Computed values

NaCl-type NNd was studied in LDA, where its largest local spin magnetic moment μ_spin equals 2.981 Bohr magnetons. In experiments on it, the ordered moment is 2.69 μB (for Nd, by neutron diffraction, on a powder).

Within LDA, the neutral Ga vacancy (site 1 of 3) in As5Ga3In3Sb (space group P3m1) (36-atom supercell) is found to have a largest local spin magnetic moment μ_spin of 0.270 Bohr magnetons.

Within GGA-PBEsol, CrF6Li2 (space group P4_2/mnm) (remark: doubtful) is found to have a largest local spin magnetic moment μ_spin of 1.608 Bohr magnetons.

Mn3AlC (space group Pm-3m) was studied in AM05, where its largest local spin magnetic moment μ_spin equals 1.356 Bohr magnetons. As measured, it has an ordered moment of 1.25 μB (perovskite type, for Mn).

A two-dimensional structure of Bi2MnS4 (space group R-3m) (number of layers: 1) was studied in rev-vdW-DF2, where its largest local spin magnetic moment μ_spin equals 4.267 Bohr magnetons.

Within GGA-PBE, CoMg4O5 (space group Immm) is found to have a largest local spin magnetic moment μ_spin of 2.565 Bohr magnetons.

CsErS4 (space group P4/nbm) was studied in HSE06+D3(BJ)-ATM (remark: not the ground state), where its largest local spin magnetic moment μ_spin equals 2.994 Bohr magnetons.

Within r²SCAN, the (110) surface of Cs3CoF6 (space group Fm-3m) (6.8 Å film) (remark: not the ground state) is found to have a largest local spin magnetic moment μ_spin of 3.067 Bohr magnetons.

Within GGA-PBEsol, a Pb substitutional on Co in HT-CoLiO2 (1 of 7 replaced) is found to have a largest local spin magnetic moment μ_spin of 0.134 Bohr magnetons.

ordered NiZr0.5Ti0.5O3 (space group R3) was studied in GGA-PBE, where its largest local spin magnetic moment μ_spin equals 1.551 Bohr magnetons.

A sheet of MnBi2Te4 was studied in LAK, where its largest local spin magnetic moment μ_spin equals 4.387 Bohr magnetons.

FeNbO4 (space group Cmmm) (in-plane biaxial strain of +2%, (001)-oriented, i.e. {001} in the tetragonal setting) was studied in GGA-PBE (remark: not the ground state), where its largest local spin magnetic moment μ_spin equals 3.911 Bohr magnetons.